compound; symmetry; case; functional; remark; result; expt.
PtPd2Bi3; R-3c; (11-20) surface, 11.2 Å film; PET-OMAD-S (machine-learned potential); -; specific surface energy 0.66 J m⁻²; -
Al3 Zn2; -; (010)-oriented film, ~14 Å slab cut parallel to {110} of the cubic parent structure, with In occupying the outermost Al sites; DFT (PBEsol); -; "average nearest-neighbor distance ⟨dNN⟩ 2.755 Å; out-of-plane distance between the outermost atoms 13.42 Å; separation between a replacement atom and the closest atom in the rest of the thin film 3.019 Å"; -
Ta2Si; I4/mcm; (101) surface, 9.7 Å film; PW91; doubtful: it includes the strain energy of another functional's geometry; specific surface energy 2.57 J m⁻²; -
Cd1 Se1 Te1 Zn1; No. 160; -; HSE06@PBE; -; calculated electronic band gap 1.39 eV; -
Ge1 Ni1 Pt1 Si1; No. 26; -; DFT (PBEsol); without LO-TO splitting; top zone-centre optical mode 391 cm-1; -
yttrium niobate; No. 13; (010) surface plane, t_film = 10.8 Å; PBE0@PBE; -; calculated electronic band gap 5.93 eV; bulk YNbO4 (C2/c): optical gap 4.1 eV (absorbance spectrum)
Cd4 O1 S3 Sb1 Y1; No. 47; -; DFT (PBE); -; calculated electronic band gap 0.00 eV; -
chalcopyrite cadmium germanium arsenide; -; (110) surface plane, t_film = 8.4 Å; DFT (PBEsol); -; calculated smallest direct gap 0.800 eV; bulk CdGeAs2 (chalcopyrite, I-42d): band gap 0.53 eV (298 K)
ordered Ge0.375Si0.625; No. 6; Al substitutional on Si (site 4 of 5), 1 in every 20 substituted; GFN1-xTB (tight binding); -; calculated HOMO-LUMO gap 0.000 eV; -
cesium hexachloroplatinate; No. 225; S substitutional on Cl, 1 in every 24 substituted; DFT (PBE); -; "calculated widest gap in the density of states around EF 0.927 eV; calculated HOMO-LUMO gap 0.000 eV"; undoped Cs2PtCl6 (Fm-3m): optical gap 2.16 eV (powder)
ordered Sn0.25Si0.75; No. 12; -; DFT (r2SCAN); -; "unit cell dimension a 13.31 Å; b-axis length 4.036 Å; unit-cell parameter c 7.032 Å; density ρ 3.621 g/cm³; average nearest-neighbor distance ⟨dNN⟩ 2.405 Å; lattice parameter β (conventional cell) 99.77 °"; -
rutile chromium dioxide; -; Sc substitutional on Cr, 1 in every 8 substituted; DFT (PBEsol); -; "D(E) averaged from about 0.4 eV below to about 0.4 eV above EF 0.366 states/eV per atom; degree of spin polarisation around EF 95.23 %; cell spin magnetic moment 13 μB; maximum site-projected spin moment 2.077 μB"; -